Calculated properties

DFT (PBEsol) run on trigonal TaW₂MoN₄ (P-3m1, no. 164) finished: density of states within about 0.2 eV of the Fermi level = 0.418 states/eV per atom
MACE-MPA-0 (machine-learned potential) run on tetragonal IrPtCoAl₃ (P4mm, no. 99) (remark: doubtful: it relaxed to a cell whose proportions differ from the given one's by over 8%) finished: shear modulus (Hill average) = 66.49 GPa, Young's modulus (Hill average) = 180.9 GPa, elastic constant C11 = 287.0 GPa, elastic constant C12 = 166.0 GPa, elastic constant C13 = 200.8 GPa, elastic constant C33 = 237.8 GPa
DFT (PBE) run on monoclinic In₃ScN₄ (Pc, no. 7) finished: mean electron effective mass = 0.16 m_e
PET-OMat-S+D3(BJ) (machine-learned potential) run on monoclinic Bi₄S₃Te₃ (Cm, no. 8) finished: volume = 29 Å³/atom
PET-MAD-S 1.6 (machine-learned potential) run on orthorhombic InGa₂Sb₃ (Imm2, no. 44) finished: volume = 31 Å³/atom
DFT-LDA run on trigonal Ga₅AlN₅P (P3m1, no. 156), at 8 GPa finished: density of states within about 0.4 eV of the Fermi level = 0.056 states/eV per atom
DFT (PBEsol) run on cubic LuFe₂ (Fd-3m, no. 227) finished: density of states within about 0.2 eV of the Fermi level = 0.866 states/eV per atom, spin polarisation near the Fermi level = 21.54 %, largest spin moment on one atom = 1.653 μB; vs observed: ordered moment 1.69 μB (polycrystal, for Fe, 4.2 K, 57Fe spin-echo NMR)
SevenNet-l3i5 (machine-learned potential) run on orthorhombic TiCo₂NiSi₂ (Pmn2₁, no. 31) finished: lowest optical phonon at the zone centre (negative if imaginary) = 75.71 cm⁻¹
DFT (PBE) run on rhombohedral In₅NP₂As₂ (R3m, no. 160) finished: volume = 25 Å³/atom
TPSS run on YNi5 (P6/mmm) finished: density of states within about 0.2 eV of the Fermi level = 0.917 states/eV per atom, spin polarisation near the Fermi level = -32.04 %, largest spin moment on one atom = 0.363 μB
DFT (PBE) run on monoclinic TiVGeSi₃ (C2, no. 5), -1.2% uniaxial strain along [100] finished: density of states within about 0.2 eV of the Fermi level = 0.360 states/eV per atom, energy relative to the unstrained cell = 2.010 meV/atom, uniaxial stress, positive in tension = -3.642 GPa
PBE+D3(BJ) run on monoclinic Sn₄Se₅S₃ (Cm, no. 8) finished: shortest distance from S to its first shell of neighbours = 2.605 Å, longest distance from S to its first shell of neighbours = 2.621 Å
DFT-LDA run on monoclinic Mg₃GeO₄ (Cm, no. 8) (remark: doubtful) finished: hole mass (harmonic mean over directions) = 1.968 m_e
PET-MAD-S 1.6+D3(BJ) (machine-learned potential) run on β-BiI (C2/m) finished: volume = 41 Å³/atom; vs observed: volume 39.78 Å³/atom (diffraction)
DFT (PBEsol) run on rhombohedral ScInGa₂O₆ (R3, no. 146) finished: computed band gap = 2.5 eV
r2SCAN meta-GGA run on orthorhombic GeSiO₄ (Fmmm, no. 69) finished: computed band gap = 4.8 eV